Computed values

Formula & Space group & Case & Method & Remark & Result & observed \\
\hline
Mg3Zn3Al4N8 & C2 & +1.5% uniaxial strain along [010] & r²SCAN & - & maximum first-shell bond length around magnesium 2.306 Å; average lateral strain -0.626 % & - \\
MgZnO2 & P3m1 & +3% biaxial strain in the (0001) plane & GW (G0W0 from PBE) & - & calculated bandgap energy 3.31 eV & Mg0.5Zn0.5O (alloy): band gap = 4.5 eV (film) \\
SnPt2SSe5 & - & two-dimensional crystal, -0.5% in-plane uniaxial strain perpendicular to the shortest lattice vector & GGA-PBE & - & strain energy 0.240 meV atom⁻¹; in-plane uniaxial stress (+ tensile, − compressive) -0.326 N/m & - \\
TiMoCN & P3m1 & - & GGA-PBE & - & density of states N(E) averaged over approximately E_F ± 0.2 eV 0.370 states/eV per atom & - \\
1T-zirconium(IV) telluride & P-3m1 & - & DFT-LDA & - & single-crystal elastic constant C13 16.03 GPa; single-crystal elastic constant C33 55.00 GPa; single-crystal elastic constant C44 20.50 GPa; ν_VRH 0.215 & - \\
Cd4Mn7CoO16 & P-4m2 & - & PBE+U & - & maximum spin magnetic moment on a single atom 4.360 Bohr magnetons & - \\
Ti3TaNb4Ru8 & P4mm & -0.5% biaxial strain in the (100) plane & r²SCAN & - & calculated bandgap energy 0.00 eV & - \\
K6FeBi5 & Pmmn & - & GGA-PBE & - & enthalpy of formation -0.23 eV atom⁻¹ & - \\
Ge4SSe3 & Pm & - & HSE06@PBE & - & calculated bandgap energy 1.32 eV & GeS0.25Se0.75 (alloy, Pnma): band gap = 1.27 eV (nanostructure, diffuse reflectance) \\
CuZnTe2 & Pmc21 & - & SevenNet-l3i5 (machine-learned potential) & without LO-TO splitting & maximum zone-center phonon frequency (no LO-TO splitting) 170 cm-1 & - \\
Li4Sr & P63/mmc & under uniaxial strain of -1.2% in the [0001] direction & GGA-PBE & - & average lateral strain 0.281 % & - \\
ordered Hf0.5Zr0.5O2 & P-4m2 & under uniaxial strain of -1.6% in the [110] direction & HSE06@PBE & - & calculated direct band gap 6.300 eV & - \\
zinc-blende gallium mononitride & F-43m & -0.75% biaxial strain parallel to (001) & MACE-MPA-0 (machine-learned potential) & - & strain energy 0.887 meV atom⁻¹; mean biaxial stress (tension positive) -1.627 GPa & - \\
ordered Cd0.75Zn0.25Se & Cm & +2% biaxial strain parallel to (010) & GGA-PBEsol & - & effective mass of electrons 0.06 m0 & - \\
rock-salt lead monotelluride & - & - & GGA-PBE & - & Hill shear modulus 24.38 GPa; polycrystalline Young's modulus (Hill) 60.50 GPa; single-crystal elastic constant C11 105.8 GPa; single-crystal elastic constant C12 5.42 GPa; single-crystal elastic constant C44 14.35 GPa; ν_VRH 0.241 & shear modulus = 21.1 GPa (300 K, from measured sound speeds, ultrasonic pulse-echo), Young's modulus = 54.1 GPa (rock salt, ultrasonic sound velocity), C11 = 107.95 GPa (single crystal, 303.2 K), C12 = 7.64 GPa (altaite, 298 K), C44 = 13.44 GPa (303.2 K, measured by Houston et al.), Poisson's ratio = 0.26 \\
ordered Ge0.5Si2.5N4 & Pm & - & HSE06@PBE & - & calculated bandgap energy 5.71 eV & - \\